Computed values

r²SCAN gives CuInO2 (C2/m) a bulk elastic modulus of 140 GPa.
PBEsol predicts that Lu3Y2GaN6 (P-6m2, no. 187) has a bulk elastic modulus of 144 GPa.
r²SCAN gives h-TiAl2 a lowest zone-center optical phonon frequency (negative if imaginary) of 227.1 1/cm.
LDA (VWN) predicts that La2GaFeO6 (R-3, no. 148) (remark: not the ground state) has a magnetic moment of 0.5 μB/atom.
HSE06 gives Cd5ZnSSe5 (R3, no. 146) (-1% biaxial strain parallel to (0001)) a volume per atom of 27 Å³ per atom.
r2SCAN+D3(BJ) predicts that ZrTa3Si2Ge2Te4 (Fmm2, no. 42) has an average distance from Ge to its 8 nearest neighbors of 2.615 Å.
AM05 predicts that Mo2Ru (P-3m1, no. 164) (remark: doubtful: it includes the strain energy of another functional's geometry) has a ΔH_f of 0.2 eV/atom.
SG4 predicts that Pt6GaSb (Fm-3m, no. 225) has a volume per atom of 15 Å³ per atom.
HSE06 predicts that HfTaNbC2 (Imm2, no. 44) has a lowest zone-center optical phonon frequency (negative if imaginary) of 127.7 1/cm.
LDA gives palladium monogermanide (PdGe) (P2_13, no. 198) a N(E) within ~0.2 eV of E_F of 0.321 states/eV per atom.
r2SCAN+D3(BJ) gives zinc blende ZnSe (at p = 2 GPa) an ε(0) of 9. In the lab, ZnSe (cubic, F-43m) at ambient pressure shows a static permittivity of 9.1 (300 K).
r²SCAN gives CaIrSn (P4/nmm, no. 129) a ρ_calc of 8.408 g cm⁻³, an average nearest-neighbor distance of 2.823 Å, a lattice parameter a of 4.425 Å, a lattice parameter c of 7.081 Å and an Ir-site bond length averaged over the 4 nearest neighbours of 2.687 Å.
PET-OMAD-S (machine-learned potential) gives SrLaAu2P2 (P-3m1) a Hill shear modulus of 41.72 GPa, a VRH-averaged elastic modulus E of 106.3 GPa, an elastic tensor component C11 of 156.8 GPa, an elastic tensor component C12 of 61.00 GPa, an elastic tensor component C13 of 46.21 GPa and an elastic tensor component C33 of 104.1 GPa.
r²SCAN predicts that MgZn2S3 (P3m1, no. 156) (+1% biaxial strain parallel to (0001)) has a calculated E_g (direct) of 2.851 eV.
r²SCAN gives Zr4PtZn (Cmmm) a ΔH_f of -0.5 eV/atom.
r2SCAN+rVV10 predicts that Co4S3OCl4 (P3m1, no. 156) (lattice parameters set to Ir4S3OCl4 values) has a calculated energy band gap of 0.0 eV.
AM05 gives B2 AuMg (+0.75% biaxial strain parallel to (001)) a N(E) within ~0.2 eV of E_F of 0.284 states/eV per atom and an average electron speed at the Fermi level of 13.37 10⁵ m/s.
OFR2 predicts that zirconium monogermanide (ZrGe) (Cmcm, no. 63) (+1.5% biaxial strain parallel to (001)) has a N(E) within ~0.2 eV of E_F of 0.357 states/eV per atom, an average electron speed at the Fermi level of 4.195 10⁵ m/s, a strain energy of 4.795 meV/atom and a direction-averaged in-plane stress σ_ip (positive for tension) of 3.176 GPa.
r²SCAN predicts that MgZn2Se2Te (Cmc2_1, no. 36) has a calculated energy band gap of 1.6 eV.
GAM predicts that Zr2ZnAl3 (R-3m, no. 166) has a N(E) within ~0.2 eV of E_F of 0.465 states/eV per atom.
PBEsol gives Rb4KH5 (R-3m) (-3% biaxial strain in the (0001) plane, other dimensions held) (remark: without LO-TO splitting) an ω_max(Γ) of 785 1/cm.
PET-OMat-S+D3(BJ) (machine-learned potential) gives ZnIn2S2Se2 (P1) a volume per atom of 25 Å³ per atom.
HSE06+BSE predicts that calcium metatantalate (CaTa2O6) (P4/mmm, no. 123) has an index of refraction at 589 nm (excitons included) of 2.280.
TM predicts that ScNb2Zn6 (P6/mmm, no. 191) has a N(E) within ~0.2 eV of E_F of 0.631 states/eV per atom.
r²SCAN gives BeCuInSe3 (Cm, no. 8) a bulk elastic modulus of 66 GPa.
HSE06 gives Ba2HgO2Br2 (C2/m) a calculated energy band gap of 4.9 eV.
PBEsol gives ordered Mg0.75Zn0.25Se (R-3m, no. 166) (at p = 7.5 GPa) a calculated E_g (direct) of 1.376 eV.
optB88-vdW gives CaLa2Ru (P4/mmm, no. 123) a N(E) within ~0.2 eV of E_F of 1.194 states/eV per atom.
rVV10 predicts that Ge2S3 (R-3, no. 148) (ε_[0001] = -1%, uniaxial) has a calculated E_g (direct) of 0.417 eV.
PET-MAD-S 1.6 (machine-learned potential) predicts that Au4In2SnBi3Sb2 (I-42m, no. 121) has a maximum phonon frequency at Γ (simulation cell) of 141.6 1/cm and an E_mix (ref. Au2InSn2Sb and Au2InBi2Sb, both P-4m2) of -5.193 meV/atom.
PET-OMat-S (machine-learned potential) gives ordered Mg0.5Zn0.5S (P3m1, no. 156) (at p = 2 GPa) a volume per atom of 21 Å³ per atom.
r2SCAN-L predicts that titanium digermanide (TiGe2) (P6_222, no. 180) has a volume per atom of 16 Å³ per atom. In experiments on TiGe2 (Fddd), the volume is 15.97 Å³/atom (diffraction).